Within r²SCAN, TlGeI3 (space group Cmcm) (remark: doubtful) is found to have a mean electron effective mass of 0.32 m_e.
PbCaRu2O6 (space group I-42m) was studied in r²SCAN, where its volume equals 12 Å³/atom.
Within GGA-PBE, cubic perovskite GeTiO$_{3}$ is found to have a volume of 12 Å³/atom.
Within GGA-PBE, rhombohedral GeSi$_{6}$ (space group R3m) (+1.5% shear strain between [11-20] and [1-100]) is found to have a mean distance to the nearest neighbour of 2.372 Å, a shortest distance from Ge to its first shell of neighbours of 2.389 Å and a longest distance from Ge to its first shell of neighbours of 2.425 Å.
C15 LaNi$_{2}$ (+0.5% biaxial strain in the (111) plane) was studied in GGA-PBE, where its lattice constant a equals 7.387 Å, its density equals 8.445 g/cm³, its mean distance to the nearest neighbour equals 2.750 Å, its shortest distance from La to its first shell of neighbours equals 3.043 Å, its longest distance from La to its first shell of neighbours equals 3.201 Å and its strain normal to the (111) plane equals -0.520 %. When unstrained LaNi2 (Fd-3m) is measured, a = 7.247 Å (diffraction).
Within revPBE, rhombohedral CdPbSSe (space group R3m) (+1% biaxial strain in the (10-10) plane) is found to have a theoretical smallest direct gap of 0.998 eV.
Within GGA-PBEsol, Ga2ScBN4 (space group Pm) is found to have a volume of 11 Å³/atom.
Within WC, ZrN (space group P63/mmc) is found to have a density of states within about 0.2 eV of the Fermi level of 0.267 states/eV per atom.
Within GGA-PBE, orthorhombic ordered Zr$_{0.5}$Ti$_{0.5}$CrFe (space group Amm2) (-2% biaxial strain in the (010) plane) is found to have a density of states within about 0.4 eV of the Fermi level of 1.094 states/eV per atom, a spin polarisation near the Fermi level of -1.16 %, a largest spin moment on one atom of 1.046 μB, an energy relative to the unstrained cell of 9.239 meV/atom and a mean in-plane stress, positive in tension of -5.313 GPa.
CaCuV4O12 (space group P-1) was studied in GGA-PBE, where its longest distance from O to its first shell of neighbours equals 2.328 Å.
Within GGA-PBE, cubic Ti$_{3}$CoCGe$_{2}$ (space group Fd$\bar{3}$m) is found to have a lattice constant a of 11.35 Å.
monoclinic PbSnSTe (space group Cm) was studied in GGA-PBE (remark: doubtful: it includes the strain energy of another functional's geometry), where its energy relative to the R3m order equals -1.649 meV/atom.
Within r2SCAN+D3(BJ)-ATM, monoclinic ordered Mg$_{0.5}$Zn$_{0.5}$O (space group C2/m) (+1% uniaxial strain along [010]) is found to have a volume of 9 Å³/atom.
Within r²SCAN, monoclinic Ta$_{4}$WTi$_{2}$C$_{7}$ (space group Cm) is found to have a shortest distance from Ta to its first shell of neighbours of 2.145 Å and a longest distance from Ta to its first shell of neighbours of 2.259 Å.
Within GGA-PBEsol, CuAu-type In$_{0.5}$Ga$_{0.5}$As (-1.5% biaxial strain in the (001) plane) is found to have an energy relative to the unstrained cell of 3.370 meV/atom and a mean in-plane stress, positive in tension of -1.409 GPa.
hexagonal Hf$_{5}$Ga$_{3}$ (space group P6$_{3}$/mcm) (+1.2% biaxial strain in the (0001) plane) was studied in r²SCAN, where its volume equals 20 Å³/atom. Experiment gives unstrained Hf5Ga3 (P63/mcm) a volume of 19.48 Å³/atom (diffraction).
orthorhombic Cd$_{2}$ZnS$_{2}$Se (space group Imm2) was studied in GGA-PBEsol (remark: doubtful), where its mean electronic relative permittivity equals 6.794 and its long-wavelength refractive index (mean over directions) equals 2.607.
Within GGA-PBE, rhombohedral NbZrCN (space group R3m) is found to have a lattice constant a of 3.212 Å, a lattice constant c of 15.82 Å, a density of 7.408 g/cm³, a mean distance to the nearest neighbour of 2.251 Å, a shortest distance from N to its first shell of neighbours of 2.278 Å and a longest distance from N to its first shell of neighbours of 2.318 Å.
Within LDA, trigonal PtSi$_{5}$C$_{5}$Sn (space group P3m1) (remark: doubtful: it includes the strain energy of another functional's geometry) is found to have a formation energy of 0.0 eV/atom.
Within MACE-MPA-0 (machine-learned potential), orthorhombic NbVMn (space group Imma) is found to have a volume of 14 Å³/atom.
Mn2NiPd (space group P4/mmm) was studied in GGA-PBEsol (remark: doubtful: it includes the strain energy of another functional's geometry), where its formation energy equals -0.2 eV/atom.
Within LAK, hexagonal manganese bismuth (MnBi) (space group P6$_{3}$/mmc) is found to have a density of states within about 0.2 eV of the Fermi level of 0.368 states/eV per atom, a mean Fermi velocity of 6.349 10⁵ m/s, a spin polarisation near the Fermi level of 1.73 % and a largest spin moment on one atom of 3.981 μB. Experimentally, it has an ordered moment of 3.95 μB (NiAs type, for Mn, neutron diffraction).
monoclinic indium monoselenide was studied in LDA (VWN), where its theoretical smallest direct gap equals 0.884 eV. Experiment gives InSe (layered) a smallest direct gap of 1.42 eV (optical).
Within GGA-PBEsol, tetragonal sodium lanthanum titanate (NaLaTi$_{2}$O$_{6}$) (space group P4/mmm) (+2.4% uniaxial strain along [010]) is found to have a mean transverse strain of -0.566 %.